Simulation summary

formula  space group  case  theory  remark  result  measured
trigonal Si<sub>5</sub>C  P3m1, No. 156  +1.6% biaxial strain parallel to (0001)  Tersoff (force field)  -  cell volume per atom 16.7 A^3/atom  -
rhombohedral Sc<sub>2</sub>In<sub>2</sub>GaN<sub>5</sub>  R3m, No. 160  -  PBEsol  doubtful  average lattice thermal conductivity at room temperature 4.930 W/m·K; c-axis κ<sub>lat</sub> at room temperature 3.422 W/m·K; average lattice thermal conductivity of the isotopically pure crystal at room temperature 4.937 W/m·K  -
trigonal In<sub>3</sub>Ga<sub>5</sub>Se<sub>5</sub>S<sub>3</sub>  P3m1, No. 156  at 1 GPa  r2SCAN+D3(BJ)  -  change in cell volume -3.181 %  -
Zr3TiAg2Cu2  I4mm  -  r2SCAN  -  cell volume per atom 17.9 A^3/atom  -
Ca2O6RuSc  Fm-3m  -  LDA  not the ground state; doubtful  formation energy per atom -2.78 eV per atom  -
trigonal ZnCd<sub>3</sub>Te<sub>4</sub>  P3m1, No. 156  -  r2SCAN+D3(BJ)-ATM  doubtful  average ε<sub>∞</sub> 7.419; polarization-averaged long-wavelength refractive index 2.724  -
monoclinic Pb<sub>2</sub>HgSnSe<sub>4</sub>  P2/m, No. 10  -  HSE06  -  formation energy per atom -0.41 eV per atom  -
rhombohedral BaB<sub>2</sub>ZrO<sub>6</sub>  R-3, No. 148  -  r2SCANh  -  computed energy gap 5.83 eV  -
Ag3AuO2  R-3m  -  LDA  doubtful: it includes the strain energy of another functional's geometry  formation energy per atom -0.06 eV per atom  -
RbAgTe  P-6m2  -  LDA  -  computed energy gap 0.28 eV  -
tetragonal CuAl<sub>3</sub>P<sub>2</sub>Se<sub>2</sub>  P-4m2, No. 115  -  M06-SX  -  computed energy gap 2.13 eV  -
SrAuGe3  I4mm  on the lattice of SrAuSn3  r2SCAN  -  electronic DOS in a window of about ±0.2 eV centered on the Fermi energy 0.405 states/eV per atom; direction-averaged Drude plasma frequency 4.718 eV; bare in-plane plasma frequency ω<sub>p</sub>,ab 5.620 eV; direction-averaged resistivity scaling figure of merit (ρ<sub>0λ</sub>) 18.52 10⁻¹⁶ Ω m²; ρ<sub>0λ</sub> within the basal plane 13.53 10⁻¹⁶ Ω m²; ρ<sub>0λ</sub> along c 70.69 10⁻¹⁶ Ω m²  -
tetragonal YAu<sub>2</sub>Mg<sub>2</sub>  I4/mmm, No. 139  -  PBEsol  -  direction-averaged Drude plasma frequency 5.870 eV; bare in-plane plasma frequency ω<sub>p</sub>,ab 5.946 eV; Drude plasma energy ħω_p along the c axis 5.716 eV; direction-averaged resistivity scaling figure of merit (ρ<sub>0λ</sub>) 10.84 10⁻¹⁶ Ω m²; ρ<sub>0λ</sub> within the basal plane 10.47 10⁻¹⁶ Ω m²; ρ<sub>0λ</sub> along c 11.64 10⁻¹⁶ Ω m²  -
orthorhombic In<sub>3</sub>Al<sub>2</sub>As<sub>2</sub>Sb<sub>3</sub>  Imm2, No. 44  -  PET-OMAD-S+D3(BJ) (machine-learned potential)  -  cell volume per atom 28.7 A^3/atom  -
GeSi7  P3m1  on the lattice of SnSi7  r2SCAN  -  ⟨d<sub>NN</sub>⟩ 2.411 angstrom; mean Ge-site bond distance (CN = 4) 2.436 angstrom  -
orthorhombic La<sub>2</sub>Al<sub>2</sub>O<sub>2</sub>Se<sub>3</sub>S  Pmc2<sub>1</sub>, No. 26  -  PBEsol  -  aggregate shear-wave velocity V<sub>S</sub> 2.738 km s⁻¹; Debye characteristic temperature from elastic data 340.6 K  -
cubic HfZrNi<sub>4</sub>  F-43m, No. 216  -  r2SCAN  -  cell volume per atom 13.6 A^3/atom  -
zinc-blende InN  -  -  HSE06  -  computed energy gap 0.48 eV  band gap = 0.61 eV (zincblende, direct)
trigonal CaRhO<sub>6</sub>Br  P312, No. 149  -  LDA  -  computed energy gap 0.61 eV  -
cubic GeO  P2<sub>1</sub>3, No. 198  -  LC-ωPBE  -  computed energy gap 8.30 eV  -
W2Nb2CN3  Amm2  -  MACE-MPA-0 (machine-learned potential)  -  formation energy per atom -0.52 eV per atom  -
tetragonal ZrVGa  P4/nmm, No. 129  in the unit cell of ZrVSi  PET-OMAD-S (machine-learned potential)  without LO-TO splitting  ω<sub>max</sub>(Γ) 295 1/cm  -
tetragonal MgTaAu<sub>2</sub>  P4/mmm, No. 123  -  r2SCAN  -  computed energy gap 0.00 eV  -
full-Heusler MnCo<sub>2</sub>Al  -  -  LDA  without LO-TO splitting  ω<sub>max</sub>(Γ) 366 1/cm  -
YMnPb  P63/mmc  -  r2SCAN  -  electronic DOS in a window of about ±0.2 eV centered on the Fermi energy 0.869 states/eV per atom; spin polarisation near the Fermi level -57.43 %; largest on-site spin moment 4.203 μB  -
trigonal SrIrRhS<sub>6</sub>  P312, No. 149  -  LDA  -  computed energy gap 0.00 eV  -
trigonal CsK<sub>2</sub>I<sub>3</sub>  P-3m1, No. 164  -  PBEsol  -  static relative permittivity 5.6  -
cubic PtAg<sub>3</sub>  Pm-3m, No. 221  -  r2SCAN  -  electronic DOS in a window of about ±0.2 eV centered on the Fermi energy 0.291 states/eV per atom; mean Fermi velocity ⟨v<sub>F</sub>⟩ 9.814 10⁵ m/s  -
rhombohedral Cd<sub>3</sub>Hg<sub>2</sub>S<sub>5</sub>  R3m, No. 160  uniaxial strain ε = -3% along [0001]  Stillinger-Weber (force field)  -  cell volume per atom 24.6 A^3/atom  -
orthorhombic CrCu<sub>5</sub>  Cmmm, No. 65  -  r2SCAN  not the ground state  cell volume per atom 12.1 A^3/atom  -
cubic ScMnCo<sub>4</sub>  F-43m, No. 216  -  SevenNet-0 (machine-learned potential)  -  bulk modulus B 151 GPa  -
KAuF6  R-3  -  r2SCAN  -  cell volume per atom 14.6 A^3/atom  KAuF6 (R-3m): volume = 14.83 Å³/atom (diffraction)